Pd2HfIn (Fm-3m)
functional: BEEF-vdW, with its ensemble's spread
E<sub>f</sub>: -0.6 eV/atom

ZrSiS (P4/nmm)
functional: r2SCAN0
volume: 17 A^3/atom
experimental value: volume 16.86 Å³/atom (diffraction)

orthorhombic AgNbO<sub>3</sub> (Pbcm)
functional: r²SCAN
cell parameter a: 5.575 Å
unit cell dimension b: 5.639 Å
length of lattice vector c: 15.579 Å
experimental value: a = 5.546, b = 5.603, c = 15.636 Å (292 K, diffraction, on the paper's own axes)

rhombohedral Sb2Te3 (R-3m)
functional: HSE
E<sub>f</sub>: -0.1 eV/atom
experimental value: formation enthalpy -58.9 kJ/mol, or -0.122 eV per atom (at 298 K, by electromotive force measurements)